Calculated properties

crystal	symmetry	system	method	remark	result	lab value
Rb3OsO4	I4/mmm	-	GGA-PBEsol	doubtful: the average over energy may be far from the value at the Fermi level itself, and can even change the other way	density of states within about 0.2 eV of the Fermi energy 0.673 states/eV per atom	-
K2SrPbGe2O7	P3, No. 143	-	HSE06+BSE	-	median photon energy hν for optical transitions 7.928 eV	-
BiAsO4	I4_1/amd, No. 141	-	HSE06+BSE	-	spectral reflectance at 589 nm 15.55 %; refractive index at 589 nm 2.302	BiAsO4 (tetrarooseveltite, scheelite type, I41/a): refractive index 2.2 (at 589 nm, mean index)
CaMoN2	Pmmn, No. 59	-	GGA-PBEsol	without LO-TO splitting	highest optical phonon frequency at Γ 782 1/cm	-
Cr2NiGe	P4/mmm, No. 123	-	GGA-PBEsol	-	density 8.484 g/cm3; mean nearest-neighbour distance 2.410 angstrom; a-axis length 3.409 angstrom; unit-cell parameter c 3.963 angstrom; mean distance between the chromium site and the 12 closest atoms 2.546 angstrom	-
La4PdPS2	P2/m, No. 10	-	GGA-PBEsol	-	volume per atom 25.7 Å3/atom	-
Ti4CoCu8Al3	P4/mmm	-	GGA-PBEsol	-	a-axis length 2.874 angstrom; unit-cell parameter c 25.40 angstrom; density 6.646 g/cm3; mean nearest-neighbour distance 2.539 angstrom; distance from titanium to the closest atom in its first coordination shell 2.618 angstrom; longest Ti–X distance (X = first-shell neighbor) 3.242 angstrom	-
MoMnIrGe	F-43m, No. 216	-	rSCAN	doubtful	density of states within about 0.2 eV of the Fermi energy 0.306 states/eV per atom; mean Fermi velocity ⟨vF⟩ 3.289 10⁵ m/s; spin polarization near the Fermi level 79.10 %; maximum spin magnetic moment on a single atom 3.132 μB	-
SbO2IF8	P21/c	at 8 GPa	HSE06+D3(BJ)	-	calculated Eg (direct) 4.974 eV	-
C6HBr2N3O6	C2	at 1.5 GPa	rVV10	-	volume per atom 12.8 Å3/atom	C6HBr2N3O6 (C2) at ambient pressure: volume 14.61 Å³/atom (296 K, diffraction)
CdMg2S2Se	R3m, No. 160	-	PET-OMAD-S (machine-learned potential)	-	E_form -1.11 eV per atom	-
C6H8N2O2	P2_1/c, No. 14	-	r²SCAN0	-	calculated Eg (direct) 4.210 eV	-